DFT results

crystal	symmetry	case	method	result
orthorhombic AgHgCd<sub>2</sub>InTeS<sub>4</sub>	C222<sub>1</sub>, #20	-	r²SCAN+rVV10	calculated bandgap 0.6 eV
tetragonal BaLaPd<sub>4</sub>Ge<sub>2</sub>Si<sub>2</sub>	P4/mmm, #123	-	r2SCAN meta-GGA	magnetic moment 0.0 μB per atom
rhombohedral LiScRh<sub>4</sub>Ga<sub>2</sub>	R-3m, #166	-	r2SCAN meta-GGA	shear modulus 76 GPa; elastic modulus 199 GPa
tetragonal Ca<sub>4</sub>LaAsSe<sub>4</sub>	I4/m, #87	neutral vacancy on the Se sublattice	r²SCAN+rVV10	change in total supercell magnetisation on introducing a vacancy 0.00 μB
tetragonal Ag<sub>2</sub>GaO<sub>4</sub>(101)	I4<sub>1</sub>/amd, #141	-	r2SCAN meta-GGA	surface energy per unit area 0.6 J m⁻²
hexagonal CsNbSe<sub>2</sub>	P-6m2, #187	-	r²SCAN+rVV10	formation energy per atom -1.1 eV/atom
monoclinic PbY<sub>8</sub>Ta<sub>3</sub>O<sub>21</sub>	C2, #5	pH: 7	a Pourbaix diagram (r²SCAN, with tabulated energies of ions and oxides)	aqueous decomposition free energy ΔG<sub>pbx</sub> at 1.23 V and pH 7 0.08 eV/atom; atomic fraction lost to dissolution or gas evolution at pH 7 and 1.23 V (excluding O and H) 42 %; Pilling–Bedworth ratio for the O-containing solids formed at pH 7 and 1.23 V 0.6
RaBaWO5	C2/m	-	r2SCAN meta-GGA	ρ<sub>calc</sub> 6.45 g/cm³; decomposition energy ΔE<sub>d</sub> (compound minus competing phases) 128 meV per atom; atomisation energy per atom 5.99 eV/atom
K2Ni2Si2O7	P-31m	(10-11) surface	r²SCAN+U	surface energy per unit area 0.8 J m⁻²
Zn2PdO4	Cmmm	(201) surface	r2SCAN meta-GGA	surface energy per unit area 1.0 J m⁻²
Bi12In19IrO48	P1	-	r²SCANh	calculated E<sub>g</sub>^dir 2.33 eV; calculated band gap including spin-orbit coupling 2.01 eV; ρ<sub>calc</sub> 8.02 g/cm³; decomposition energy ΔE<sub>d</sub> (compound minus competing phases) 102 meV per atom
trigonal La<sub>2</sub>Mn<sub>3</sub>O<sub>9</sub>	P-3c1, #165	-	HSE06 hybrid DFT	calculated E<sub>g</sub>^dir 2.21 eV